Calculated properties

[PET-OMAD-S (machine-learned potential)] AuCu3-type Sn3Y: incompressibility = 60 GPa
[DFT (PBEsol)] TiMoN in P3m1, on the lattice of TiMoC (remark: doubtful): ρ(300 K) = 17.7 uOhm cm
[DFT (PBE)] ZnSe: CBM effective mass = 0.09 m₀ [measured: electron mass 0.17 m_e (cubic)]
[r2SCAN meta-GGA] MgGeN2 in P3m1: theoretical VBM–CBM gap = 0.61 eV [measured: MgGeN2 (Pna21): band gap 4.28 eV (film, optical transmittance)]
[MACE-MPA-0 (machine-learned potential)] MoRhAl2 in P4/mmm (remark: without LO-TO splitting): ω_max(Γ) = 275 cm⁻¹
[PET-OMat-S (machine-learned potential)] tetragonal Al2CuAg in P4/mmm, No. 123: cell volume per atom = 15.2 A^3/atom
[DFT (PBE)] trigonal HfSiC2 in P3m1, No. 156, -2.4% axial strain in the [1-100] direction: theoretical VBM–CBM gap = 1.04 eV
[PBE+D3] B2 ZnAu, +1% uniaxial deformation along [111], cell otherwise fixed: product of resistivity and electron mean free path in the ab plane = 8.367 10⁻¹⁶ Ω m², ρλ product along [001] = 8.124 10⁻¹⁶ Ω m², elastic strain energy = 0.730 meV/atom, stress along the uniaxial loading direction (positive for tension) = 1.554 GPa
[HSE06@PBE] zinc-blende CdS in F-43m: theoretical VBM–CBM gap = 2.04 eV [measured: band gap 2.5 eV (cubic, 298 K)]
[WC] CsCl-type AgLi in Pm-3m, No. 221 (remark: doubtful): Fermi velocity averaged over the Fermi surface = 8.779 10⁵ m/s
[optB88-vdW] IrAl3 in P63/mmc, -1.5% biaxial strain in the (0001) plane: DOS near EF (about ±0.2 eV) = 0.229 states/eV per atom
[PET-OMAD-S (machine-learned potential)] Hf4SiGe3S4 in I-42m: VRH shear modulus G = 76.42 GPa, aggregate Young's modulus Y (VRH) = 192.2 GPa, Γ-point frequency of the computational cell's topmost phonon branch = 329.9 cm⁻¹, ΔE_mix vs. P4/nmm HfSiS and P4/nmm HfGeS = 3.247 meV/atom, Voigt-Reuss-Hill Poisson ratio ν_VRH = 0.257, longitudinal sound speed in the polycrystalline material = 5.097 km/s
[PBEsol on HSE06 bands + spin-orbit coupling] tetragonal BPSe4 in I-4, No. 82: μn (directional avg., T = 300 K) = 65.83 cm² V⁻¹ s⁻¹, in-plane (basal) electron mobility at room temperature = 61.65 cm² V⁻¹ s⁻¹, electron mobility μe in the c direction at room temperature = 74.19 cm² V⁻¹ s⁻¹, hole mobility at room temperature averaged over x, y and z = 270.6 cm² V⁻¹ s⁻¹, μh (⊥ c, 300 K) = 241.7 cm² V⁻¹ s⁻¹, hole mobility along the c axis at room temperature = 328.2 cm² V⁻¹ s⁻¹
[DFT (PBEsol)] orthorhombic AlGaPSb in Pmm2, No. 25: VRH shear modulus G = 37.33 GPa, aggregate Young's modulus Y (VRH) = 94.27 GPa, Voigt-Reuss-Hill Poisson ratio ν_VRH = 0.263, empirically estimated Vickers hardness = 5.637 GPa, longitudinal sound speed in the polycrystalline material = 5.215 km/s
[PET-OMat-S (machine-learned potential)] orthorhombic MoVN2 in Imm2, No. 44 (remark: without LO-TO splitting): ω_max(Γ) = 640 cm⁻¹
[r2SCAN meta-GGA] trigonal ordered Ga0.5Al0.5N in P3m1, No. 156, +2% biaxial strain in (11-20), no Poisson relaxation: theoretical VBM–CBM gap = 2.98 eV